Computed values

Within PBEsol+SOC, hexagonal diiron silicide (P6̄2m) (at a pressure of 6 GPa) is found to have a net spin moment of 1.09 μB/atom.
NbMn2Te6 (C2/m) was studied in optB88-vdW, where its net spin moment equals 0.46 μB/atom.
orthorhombic Mn₄Pt₂CuAu (C222) was studied in r²SCAN, where its net spin moment equals 0.01 μB/atom.
Within HSE, C20H14MnO10 (P-1) is found to have a net spin moment of 0.11 μB/atom.
Within GGA-PBEsol, orthorhombic MnCoB₂ (Pmc2₁) is found to have a net spin moment of 0.48 μB/atom. Measurements on Co0.5Mn0.5B (alloy, Pnma) find a saturation moment per atom of 0.4245 μB (VSM).
tetragonal Ti₅Co₄Al (P4/mmm) was studied in r²SCAN, where its net spin moment equals 0.47 μB/atom.
Ti3IrCo2 (P-3m1) was studied in TASK, where its net spin moment equals 0.44 μB/atom.
MnNiZn6 (I4/mmm) (at 3 GPa) was studied in r²SCAN, where its net spin moment equals 0.00 μB/atom.
Within r²SCAN, tetragonal VMn₂Si (P4/mmm) (remark: doubtful) is found to have a net spin moment of 0.77 μB/atom.
Within r²SCAN, tetragonal Hf₄CrC₂N₃ (I4mm) (in the Ti₄CrC₂N₃ lattice) is found to have a net spin moment of 0.21 μB/atom.
Within rVV10, tetragonal MnCoAl₂ (P4/mmm) is found to have a net spin moment of 0.38 μB/atom.
tetragonal CrRh₂Pb (I4/mmm) was studied in rSCAN, where its net spin moment equals 0.00 μB/atom.
tetragonal HfFeBC (P4/nmm) (+3% (001) biaxial strain) was studied in DFT-LDA (remark: not the ground state), where its net spin moment equals 0.29 μB/atom.
Within HSE06+D3(BJ), monoclinic TaTiVZrS₈ (P2/m) is found to have a net spin moment of 0.17 μB/atom.
monoclinic Ni₃Ag₂Cu₂ (C2/m) was studied in SOGGA, where its net spin moment equals 0.16 μB/atom.
Within HSE, hexagonal TiCo₃B₂ (P6/mmm) is found to have a net spin moment of 0.25 μB/atom.